First-principles data

Compound, Symmetry, Method, Formation energy [eV per atom], observed
orthorhombic Tl2Cu2SnS4, Ibam, r²SCANh, -0.45, -
CoGa3, P42/mnm, r2SCAN, -0.19, "formation enthalpy -118 kJ/mol (give or take 0.023, by high-temperature direct synthesis calorimetry)"